Simulation summary

In experiments on Sn (diamond cubic (alpha-Sn), Fd-3m), the highest zone-centre phonon is 198 cm⁻¹ (film, 300 K, Raman spectroscopy). DFT-r2SCAN gives α-Sn (Fd-3m) (+0.5% biaxial strain in the (001) plane) (remark: without LO-TO splitting) a highest zone-center phonon of 188 cm⁻¹.
DFT-PBEsol gives Heusler LiPd2Ge (Fm-3m) (-3% uniaxial strain along [001], other dimensions held) (remark: without LO-TO splitting) a highest zone-center phonon of 425 cm⁻¹.
When LiBr (Fm-3m) is measured, the highest zone-centre phonon is 170 cm⁻¹ (film, far-infrared transmission). DFT-PBE gives rocksalt LiBr (at 10 GPa) (remark: without LO-TO splitting) a highest zone-center phonon of 287 cm⁻¹.
DFT-PBEsol predicts that ordered ZrTa₀.₅Nb₀.₅N₂ (P6̄m2) (remark: without LO-TO splitting) has a highest zone-center phonon of 662 cm⁻¹.
PET-OMAD-S (machine-learned potential) gives BeZnS₂ (P4̄m2) (remark: without LO-TO splitting) a highest zone-center phonon of 571 cm⁻¹.
Experiment gives unstrained K2PtBr4 (P4/mmm) a highest zone-centre phonon of 232 cm⁻¹ (powder, far-infrared transmission). DFT-PBEsol predicts that K₂PtBr₄ (P4/mmm) (+1% biaxial strain in the (001) plane) (remark: without LO-TO splitting) has a highest zone-center phonon of 234 cm⁻¹.
PET-OMAD-S (machine-learned potential) predicts that CaI₂ (Pnnm) (remark: without LO-TO splitting) has a highest zone-center phonon of 185 cm⁻¹.
In experiments on Si0.5Ge0.5 (diamond-type random alloy, Fd-3m), the highest zone-centre phonon is 490 cm⁻¹ (film, 300 K, Raman scattering). DFT-PBEsol gives ordered Si₀.₅Ge₀.₅ (P3m1) (remark: without LO-TO splitting) a highest zone-center phonon of 467 cm⁻¹.
MACE-MPA-0+D3(BJ) (machine-learned potential) gives MgLi2O2 (P-3m1) (remark: without LO-TO splitting) a highest zone-center phonon of 586 cm⁻¹.
PET-MAD-S 1.6 (machine-learned potential) predicts that HfSnC2 (P-4m2) (remark: without LO-TO splitting) has a highest zone-center phonon of 660 cm⁻¹.
PET-OMAD-S (machine-learned potential) gives Li₂AuSn (F4̄3m) (at 8 GPa) (remark: without LO-TO splitting) a highest zone-center phonon of 395 cm⁻¹.
DFT-PBEsol predicts that ZrW3N4 (Pm-3m) (remark: without LO-TO splitting) has a highest zone-center phonon of 531 cm⁻¹.
DFT (LDA) predicts that CaGe₂ (P3̄m1) (remark: without LO-TO splitting) has a highest zone-center phonon of 237 cm⁻¹.
GFN1-xTB (tight binding) gives Ga₂AlP₂As (P3m1) (remark: without LO-TO splitting) a highest zone-center phonon of 398 cm⁻¹.
MACE-MPA-0 (machine-learned potential) gives B2 YZn (Pm3̄m) (remark: without LO-TO splitting) a highest zone-center phonon of 131 cm⁻¹.
PET-MAD-S 1.6 (machine-learned potential) gives TiNbN₂ (P3̄m1) (remark: without LO-TO splitting) a highest zone-center phonon of 695 cm⁻¹.